Calculated properties

Task: estimate the r²SCAN with independent particles and HSE06's gap, at 589 nm result for ZnPdTeO6 (P312) (gap: HSE06, wavelength: 589, thickness: 500).
Answer: refractive index at 589 nm (for photon energies below the direct gap) 2.45 and birefringence Δn at 589 nm for a photon energy below the direct gap 0.292

Task: estimate the r²SCAN+rVV10 result for K3CoCl5 (P4/mmm).
Answer: D_calc 2.74 g/cm^3 and cohesion energy 3.43 eV per atom

Task: estimate the hybrid DFT (HSE06) result for Cs2CeAt6 (I4/m).
Answer: calculated energy band gap 1.52 eV

Task: estimate the DFT (r2SCAN) result for Tm5AuN3 (P4/mmm) (remark: 4f moments left out).
Answer: net spin moment 0.00 Bohr magnetons per atom

Q: What does DFT (r2SCAN) give for Al2CO (Pmc21)?
A: The net spin moment is 0.00 Bohr magnetons per atom.

Task: estimate the AFQMC on cohesion (against r²SCAN) result for Mg2NCl (R-3m).
Answer: AFQMC correction to E_coh -0.01 eV per atom

Task: estimate the hybrid DFT (HSE06) result for zinc-blende AlP (F-43m).
Answer: calculated energy band gap 2.29 eV
As measured, it has a band gap of 2.45 eV (300 K).

Task: estimate the hybrid DFT (HSE06) result for LuCu2RhS4 (Pmc21).
Answer: calculated energy band gap 1.19 eV

Q: What does r²SCAN+rVV10 give for Ca5Pd3Sb2 (P21/m) (nonmagnetic calculation)?
A: The E_form is -0.82 eV per atom.

Q: What does DFT (r2SCAN) give for SrMnFeO4 (Cc)?
A: The volume per atom is 14.4 A^3/atom.

Q: What does a Pourbaix diagram (r²SCAN+U, with tabulated energies of ions and oxides) give for CoTaO4 (I41md)?
A: The peak proportion of atoms other than oxygen and hydrogen passing into solution or the gas phase in the 1.23 to 1.8 V window at pH 0 is 50 %, the volume ratio of oxygen-containing solid products to the parent phase at its least stable potential between 1.23 and 1.8 V at pH 0 is 0.6 and the worst-case Pourbaix instability (pH = 0, E = 1.23 to 1.8 V) is 0.17 eV per atom.

Q: What does DFT (r2SCAN) give for Zr5Ga3Si (P63/mcm)?
A: The D_calc is 6.62 g/cm^3, the E_compound − E_competing phases is 85 meV atom⁻¹, the cohesion energy is 5.30 eV per atom and the N(E_F) is 0.66 per eV per atom.

Task: estimate the r²SCAN+U result for VO2Cl (Ima2).
Answer: shear modulus of elasticity 25 GPa and Young's modulus E 66 GPa

Task: estimate the DFT (r2SCAN) result for PaRuSb (F-43m).
Answer: D_calc 10.76 g/cm^3, E_compound − E_competing phases 88 meV atom⁻¹ and cohesion energy 5.73 eV per atom

Q: What does DD-RSH-CAM with spin-orbit coupling give for Lu3O4I (Cmcm)?
A: The calculated energy band gap is 6.16 eV.

Q: What does DFT (r2SCAN) give for Sr3Ag2Zn4Ga6 (I4/mmm)?
A: The volume per atom is 20.7 A^3/atom.